Within DFT (r2SCAN), hafnium tungstate in P213 (remark: without LO-TO splitting) is found to have a highest optical phonon frequency at Γ of 1042 1/cm. Sr2SnS3 in Immm was studied in r2SCAN+rVV10 (remark: has imaginary modes; without LO-TO splitting), where its highest optical phonon frequency at Γ equals 234 1/cm. Within r2SCAN+rVV10, PdGeO4 in C2/m (remark: without LO-TO splitting) is found to have a highest optical phonon frequency at Γ of 635 1/cm. Within DFT (r2SCAN), NaErO2 in R-3m (remark: without LO-TO splitting) is found to have a highest optical phonon frequency at Γ of 503 1/cm. zinc(II) selenide in R3m was studied in DFT (r2SCAN) (remark: without LO-TO splitting), where its highest optical phonon frequency at Γ equals 243 1/cm. In the lab, ZnSe (zinc blende, F-43m) shows a highest zone-centre phonon of 205 cm⁻¹ (powder, 300 K, Raman scattering). Within DFT (r2SCAN), Ba4RhSbO8 in Cmmm (remark: without LO-TO splitting) is found to have a highest optical phonon frequency at Γ of 740 1/cm. Within DFT (r2SCAN), SrCaGa4O8 in Imm2 (remark: without LO-TO splitting) is found to have a highest optical phonon frequency at Γ of 794 1/cm. K3(B12H12)Br in R-3m was studied in DFT (r2SCAN) (remark: without LO-TO splitting), where its highest optical phonon frequency at Γ equals 2627 1/cm. Within r2SCAN+U, orthorhombic YFO (remark: without LO-TO splitting) is found to have a highest optical phonon frequency at Γ of 650 1/cm. Sm3IrO7 in Pm was studied in DFT (r2SCAN) (remark: has imaginary modes; without LO-TO splitting), where its highest optical phonon frequency at Γ equals 724 1/cm. Within r2SCAN+U, MnGaMoO6 in P42nm (remark: without LO-TO splitting) is found to have a highest optical phonon frequency at Γ of 796 1/cm. Within r2SCAN+U, NaFe3(SO4)2(OH)6 in C2 (remark: without LO-TO splitting) is found to have a highest optical phonon frequency at Γ of 3580 1/cm. Within DFT (r2SCAN), BaGa2Sb2O7 in R32 (remark: without LO-TO splitting) is found to have a highest optical phonon frequency at Γ of 901 1/cm. K3SbO4 in P2/c was studied in DFT (r2SCAN) (remark: has imaginary modes; without LO-TO splitting), where its highest optical phonon frequency at Γ equals 634 1/cm. CsFeMo2O8 in P-3 was studied in r2SCAN+U (remark: without LO-TO splitting), where its highest optical phonon frequency at Γ equals 965 1/cm. Ca2LaRuO6 in Pc was studied in DFT (r2SCAN) (remark: without LO-TO splitting), where its highest optical phonon frequency at Γ equals 700 1/cm. alpha-Mg2P2O7 in P21/c was studied in DFT (r2SCAN) (remark: without LO-TO splitting), where its highest optical phonon frequency at Γ equals 1243 1/cm. C6H12MnO14P2 in P-1 was studied in r2SCAN+U+rVV10 (remark: without LO-TO splitting), where its highest optical phonon frequency at Γ equals 3642 1/cm. Within DFT (r2SCAN), Gd2TiO5 in Pnma (remark: without LO-TO splitting) is found to have a highest optical phonon frequency at Γ of 852 1/cm. Within r2SCAN+rVV10, Bi2SbSe3 in P-3m1 (remark: without LO-TO splitting) is found to have a highest optical phonon frequency at Γ of 195 1/cm. Ca4SiN4 in P21/c was studied in DFT (r2SCAN) (remark: without LO-TO splitting), where its highest optical phonon frequency at Γ equals 776 1/cm. beryllium diphosphide in C2/c was studied in DFT (r2SCAN) (remark: without LO-TO splitting), where its highest optical phonon frequency at Γ equals 665 1/cm. NiRhTeO6 in P42nm was studied in r2SCAN+U (remark: without LO-TO splitting), where its highest optical phonon frequency at Γ equals 735 1/cm. niobium(IV) oxide in P21/c was studied in DFT (r2SCAN) (remark: without LO-TO splitting), where its highest optical phonon frequency at Γ equals 769 1/cm. Within DFT (r2SCAN), Cu4Al in P213 (remark: without LO-TO splitting) is found to have a highest optical phonon frequency at Γ of 374 1/cm. Ag2ZrF7 in C2/c was studied in DFT (r2SCAN) (remark: without LO-TO splitting), where its highest optical phonon frequency at Γ equals 530 1/cm. cuprite-type argentous oxide was studied in DFT (r2SCAN) (remark: without LO-TO splitting), where its highest optical phonon frequency at Γ equals 549 1/cm. Experimentally, it has a highest zone-centre phonon of 540 cm⁻¹ (powder, 300 K, far-infrared absorption). Within r2SCAN+rVV10, BaCuSb in P63/mmc (remark: without LO-TO splitting) is found to have a highest optical phonon frequency at Γ of 168 1/cm. Within DFT (r2SCAN), Sr3NF3 in Pm-3m (remark: without LO-TO splitting) is found to have a highest optical phonon frequency at Γ of 290 1/cm. Within DFT (r2SCAN), Fe2SeS3 in Pm (remark: without LO-TO splitting) is found to have a highest optical phonon frequency at Γ of 428 1/cm. Within r2SCAN+U, Zn3MnF8 in Cm (remark: without LO-TO splitting) is found to have a highest optical phonon frequency at Γ of 568 1/cm. Within DFT (r2SCAN), K2ZnCr4O14·2H2O in P-1 (remark: without LO-TO splitting) is found to have a highest optical phonon frequency at Γ of 3544 1/cm.